With GGA-PBEsol, we obtain for tetragonal IrNi3Si8 in P4/mmm, No. 123 a volume per atom of 13.5 Å³/atom. With MACE-MPA-0 (machine-learned potential), we obtain for hexagonal TiWGe in P-62m, No. 189 ((11-20) in-plane biaxial strain of +0.5%) a volume per atom of 15.9 Å³/atom. Calculations on tetragonal IrCo2Ga3 in P4/mmm, No. 123 (under 9 GPa pressure) with GGA-PBEsol yield a volume per atom of 11.8 Å³/atom. Calculations on rhombohedral Bi with revPBE+D3(BJ) yield a volume per atom of 33.8 Å³/atom. In the lab, it shows a volume of 35.38 Å³/atom (diffraction). With DFT-LDA, we obtain for trigonal B2NP in P-3m1, No. 164 a volume per atom of 7.5 Å³/atom. With PBE+U, we obtain for orthorhombic Ni2Ta2O7 in Ima2, No. 46 a volume per atom of 13.4 Å³/atom. Calculations on hexagonal CsMnI3 in P63/mmc, No. 194 with SevenNet-l3i5 (machine-learned potential) yield a volume per atom of 41.8 Å³/atom. Measurements on it find a volume of 40.42 Å³/atom (diffraction). With SevenNet-0+D3(BJ) (machine-learned potential), we obtain for triclinic Li3AlAs2Mo2O14 in P-1, No. 2 (uniaxially strained by +2.4% along [001]) a volume per atom of 11.5 Å³/atom. In the lab, unstrained Li3AlAs2Mo2O14 (P-1) shows a volume of 11.31 Å³/atom (298 K, diffraction). With GGA-PBE, we obtain for bcc Co a volume per atom of 11.1 Å³/atom. In the lab, Co (Fm-3m) shows a volume of 11.13 Å³/atom (291 K, diffraction). Calculations on Rb3PtO2 in P42/mnm with MACE-MPA-0 (machine-learned potential) yield a volume per atom of 25.9 Å³/atom. Calculations on BaSrTi2O6 in Amm2 (-1.2% biaxial strain in the (001) plane) with rigid-ion Morse (force field) (remark: doubtful) yield a volume per atom of 12.2 Å³/atom. With MACE-MPA-0 (machine-learned potential), we obtain for hexagonal HfTi5N6 in P-6m2, No. 187 a volume per atom of 9.8 Å³/atom. With SevenNet-0 (machine-learned potential), we obtain for tetragonal Ba2TiPbO6 in P4/mmm, No. 123 a volume per atom of 14.7 Å³/atom. With r2SCAN meta-GGA, we obtain for CrB-type WB (under 5 GPa pressure) a volume per atom of 10.2 Å³/atom. When WB (I41/amd) at ambient pressure is measured, the volume is 10.27 Å³/atom (diffraction). With DFT-LDA, we obtain for TiWO5 in Amm2 (+0.8% uniaxial strain along [010]) a volume per atom of 12.7 Å³/atom. Calculations on hexagonal Eu4OBr6 in P63mc, No. 186 with PBE+U yield a volume per atom of 29.8 Å³/atom. Experiment gives it a volume of 28.51 Å³/atom (diffraction). With DFT-LDA, we obtain for zinc-blende InAs in F-43m, No. 216 a volume per atom of 27.6 Å³/atom. As measured, InAs (F-43m) has a volume of 27.79 Å³/atom (diffraction). With DFT-LDA, we obtain for hexagonal Cs3AgO in P63/mmc, No. 194 ((10-10) in-plane biaxial strain of -3%) a volume per atom of 33.7 Å³/atom. Calculations on rhombohedral La2FeAlO6 in R-3, No. 148 (uniaxially strained by +1.2% along [1-100]) with PET-OMat-S (machine-learned potential) yield a volume per atom of 11.8 Å³/atom. With GGA-PBE, we obtain for monoclinic HfZr2TiO8 in Pm, No. 6 (uniaxially strained by +3.6% along [100]) a volume per atom of 20.3 Å³/atom. Calculations on trigonal TaWS3Te in P3m1, No. 156 with PBE+D3(BJ) yield a volume per atom of 19.6 Å³/atom. Calculations on monoclinic GeSi2 in C2/m, No. 12 ((001) in-plane biaxial strain of -1.5%) with Tersoff (force field) yield a volume per atom of 20.4 Å³/atom. Calculations on hexagonal Ag6CS in P-6m2, No. 187 with GGA-PBE yield a volume per atom of 17.5 Å³/atom. Calculations on orthorhombic In3AlP3As in Amm2, No. 38 with GGA-PBE yield a volume per atom of 20.7 Å³/atom. Calculations on orthorhombic Ba3Al2Si2 in Immm, No. 71 ((001) in-plane biaxial strain of -1%) with GGA-PBEsol yield a volume per atom of 30.0 Å³/atom. As measured, unstrained Ba3Al2Si2 (Immm) has a volume of 29.86 Å³/atom (diffraction). Calculations on cubic MgNiTi4O8 in F-43m, No. 216 with PET-OMat-S (machine-learned potential) yield a volume per atom of 11.2 Å³/atom. Calculations on argutite (GeO2) with AM05 yield a volume per atom of 9.7 Å³/atom. Experiment gives it a volume of 9.26 Å³/atom (diffraction). Calculations on monoclinic Al2SiO5 in C2/c, No. 15 with PET-OMat-S+D3(BJ) (machine-learned potential) yield a volume per atom of 8.5 Å³/atom. When Al2SiO5 (P-1) is measured, the volume is 9.17 Å³/atom (diffraction). With SevenNet-0 (machine-learned potential), we obtain for orthorhombic TaNb5N6 in Imm2, No. 44 (uniaxially strained by -1% along [001]) a volume per atom of 11.0 Å³/atom. With GGA-PBEsol, we obtain for monoclinic TaWReP3 in Cm, No. 8 a volume per atom of 14.5 Å³/atom. With PET-OMAD-S (machine-learned potential), we obtain for hexagonal W4AlC3 in P63/mmc, No. 194 a volume per atom of 11.9 Å³/atom. Calculations on rhombohedral HfTi6C7 in R-3m, No. 166 (under 8 GPa pressure) with MACE-MPA-0 (machine-learned potential) yield a volume per atom of 10.2 Å³/atom.